With r²SCAN, we obtain for Gd1 Lu7 Mo12 O48 in P1 a V/N of 20.1 Å³/atom.
Calculations on Mg12 Ni5 O21 Ti2 in C2 with r²SCAN yield a V/N of 9.6 Å³/atom.
With r²SCAN, we obtain for OsAl6 in Cmcm a V/N of 15.6 Å³/atom.
Calculations on HgIn2S4 in Fd-3m with r²SCAN+rVV10 yield a V/N of 23.1 Å³/atom. Measurements on it find a volume of 22.57 Å³/atom (diffraction).
With r²SCAN+rVV10, we obtain for Ge1 Li6 Se8 Si2 Te2 Zn1 in P2_1 a V/N of 24.0 Å³/atom.
Calculations on Bi1 Li1 O3 in R-3 with r²SCAN+rVV10 yield a V/N of 12.2 Å³/atom.
With r²SCAN+rVV10, we obtain for As2 Se2 Sr3 Zn2 in R-3m a V/N of 25.6 Å³/atom.
With r²SCAN, we obtain for Ag4MgCd8In3Se15I in Pm a V/N of 28.8 Å³/atom.
Calculations on Al1 B2 W2 in P4_2/nmc with r²SCAN yield a V/N of 11.1 Å³/atom.
With r²SCAN+rVV10, we obtain for Ge1 Li1 Se4 Y1 in Pnma a V/N of 25.7 Å³/atom.
With r²SCAN+rVV10, we obtain for Al1 Na1 P2 S6 in C2 a V/N of 20.7 Å³/atom.
With r²SCAN, we obtain for Ni2 Pt1 Ta1 in I4/mmm a V/N of 13.3 Å³/atom.
With r²SCAN, we obtain for Pd4Al in I4/m a V/N of 14.6 Å³/atom.
With r²SCAN, we obtain for In3 Ni2 Pt3 Sb2 Zr5 in C2 a V/N of 20.7 Å³/atom.
Calculations on Fe5 Mn1 Si4 in Cmcm with r²SCAN yield a V/N of 11.9 Å³/atom.
Calculations on Pd5 Ti2 in C2/c with r²SCAN yield a V/N of 15.1 Å³/atom.
With r²SCAN, we obtain for Ba1 Hf1 P2 in I-42d a V/N of 30.1 Å³/atom.
With rev-vdW-DF2, we obtain for TiSi7As8S8 in P1 a V/N of 23.2 Å³/atom.
Calculations on α-SnS in Pnma with vdW-DF3-opt2 yield a V/N of 24.4 Å³/atom. In experiments on it, the volume is 24.31 Å³/atom (diffraction).
With HSE06, we obtain for Mg1 O6 Zn5 in C2 a V/N of 11.9 Å³/atom.
With r²SCAN, we obtain for As4 Ge5 in C2/m a V/N of 41.7 Å³/atom.
Calculations on Ti3C2N in P4/nmm with r²SCAN yield a V/N of 9.9 Å³/atom.
With r²SCAN+rVV10, we obtain for K4 Mg1 S3 in C222_1 a V/N of 29.7 Å³/atom.
With r²SCAN, we obtain for O32 Re1 Sb12 Ta3 in P1 a V/N of 13.3 Å³/atom.